Simulation summary

With r2SCAN, we obtain for AgCuInSc in F-43m a total EPC strength λ of 0.326 and an electron MFP at room temperature of 8.683 nm.
With r2SCAN, we obtain for face-centered tetragonal In (under uniaxial strain of -0.8% in the [110] direction) a total EPC strength λ of 1.215 and an electron MFP at room temperature of 7.152 nm. When unstrained In (I4/mmm) is measured, the electron–phonon coupling constant is 0.805 (inversion of superconducting tunnelling spectra).
With PBEsol, we obtain for orthorhombic OsB2 in Pmmn (+2% biaxial strain in the (001) plane) a total EPC strength λ of 0.566 and an electron MFP at room temperature of 5.160 nm. In the lab, unstrained OsB2 (Pmmn) shows an electron–phonon coupling constant of 0.5 (by McMillan's formula, inverted McMillan formula).
Calculations on NbTaW2 in Pm (lattice parameters set to TaW2Mo values) with PBEsol yield a total EPC strength λ of 0.282 and an electron MFP at room temperature of 14.64 nm.